compound, space group, method, static dielectric constant, experiment
rhombohedral BiRhF6, No. 148, r2SCAN, 9, -
V3O5F, Pmn21, r²SCAN+U and HSE06, 23, -
orthorhombic strontium yttrium oxide (SrY2O4), No. 63, r2SCAN, 18, "SrY2O4 (Pnma): static permittivity 15.4 (polycrystal, microwave measurement at 11 GHz)"
monoclinic UMo5O16, -, r²SCAN+U and HSE06, 16, -